Simulation summary

Compound	Space group	Functional	Remark	Result	experiment
In$_2$BP$_3$O$_{12}$	P6$_3$/m, hexagonal	HSE06	-	E$_{form}$ -2.23 eV atom⁻¹	-
β-AgI	P63mc	r2SCAN	-	bulk modulus 29 GPa	bulk modulus 23.84 GPa (wurtzite, 298 K, adiabatic, Hill average of measured single-crystal constants, ultrasonic pulse)
rock-salt RbBr	Fm-3m	HSEsol	of the electrons alone, at long wavelengths	refractive index (RI) 1.56; linear birefringence 0.000	refractive index 1.532 (at 2000 nm)
lanthanum zirconium oxide pyrochlore	-	vdW-DF2	-	bulk modulus 147 GPa	bulk modulus 168 GPa (powder, synchrotron XRD in a diamond anvil cell)
1T-titanium(IV) selenide	P$\bar{3}$m1, trigonal	r2SCAN+D3, Reuss's bound, as under hydrostatic pressure	-	bulk modulus 32 GPa	-
Rb$_3$Nb$_2$AsSe$_{11}$	Cc, monoclinic	PBEsol	-	E$_{form}$ -0.73 eV atom⁻¹	-
goslarite (ZnSO$_4$·7H$_2$O)	-	rev-vdW-DF2	-	volume per atom 8.8 Å³/atom	-
orthorhombic palladium diselenide	-	r2SCAN0	-	E$_{form}$ -0.45 eV atom⁻¹	-
Ba2ZnV2O8	P21/c	optB88-vdW	-	cell length a 7.914 Å; length of lattice vector b 16.199 Å; unit cell dimension c 6.192 Å; beta 90.40 °	-
ilmenite iron titanium trioxide	-	r2SCAN	-	elastic modulus C$_{33}$ 272 GPa; elastic modulus C$_{44}$ 57.3 GPa; elastic modulus C$_{66}$ 91.3 GPa	-
Sr3Cr2O8	R-3m	PBE	-	volume per atom 14.3 Å³/atom	volume 13.89 Å³/atom (diffraction)
Zn2SiO4	R-3	optB86b-vdW	-	volume per atom 12.6 Å³/atom	volume 12.52 Å³/atom (diffraction)
Cu$_3$Mg(OH)$_6$Cl$_2$	P$\bar{3}$m1, trigonal	PBE+D3	-	E$_{form}$ -1.06 eV atom⁻¹	-
zinc monoxide (ZnO)	-	r2SCAN	-	calculated smallest direct band-gap energy E$_g$,dir 1.21 eV	band gap 3.35 eV (wurtzite, 300 K, direct)
Sr-åkermanite (distrontium magnesium disilicate)	-	BEEF-vdW	-	volume per atom 14.4 Å³/atom	volume 13.81 Å³/atom (293 K, diffraction)
AuTeI	P2$_1$/c, monoclinic	PBEsol	-	cell length a 7.239 Å; length of lattice vector b 7.678 Å; unit cell dimension c 7.316 Å; beta 105.91 °	a = 7.313, b = 7.624, c = 7.255 Å (crystal structure determination, on the paper's own axes)